First-principles data

VInO3 (space group No. 148) by DFT-r2SCAN => net moment 0.4 μB/atom
Fe3Ge (space group No. 221), (001) in-plane biaxial strain of +1.6%, no out-of-plane cell relaxation by LAK => net moment 2.0 μB/atom; vs expt.: unstrained Fe3Ge (cubic L1_2 (ε1), Pm-3m): saturation moment per atom = 1.65 μB (0 K)
TiAg (space group No. 51), (010) plane strained biaxially by +2.4% by DFT-HSE06 => net moment 0.8 μB/atom
Cs2FeGeTe4 (space group No. 121) by DFT-HSE06 => net moment 0.5 μB/atom
Fe2PdPtNi4B4 (space group No. 38) by optB88-vdW => net moment 0.3 μB/atom
cubic BaFeO3 (space group No. 221), (111) plane strained biaxially by +2.4% by r2SCAN-L => net moment 0.8 μB/atom; vs expt.: unstrained BaFeO3 (cubic perovskite, Pm-3m): saturation moment per atom = 0.7 μB (powder, in a saturating field, magnetisation)
ZrIrCoAl (space group No. 216) by DFT-HSE06 => net moment 0.2 μB/atom
TiV3C2 (space group No. 156), using the TiTa3C2 cell parameters by PBEsol+SOC => net moment 0.1 μB/atom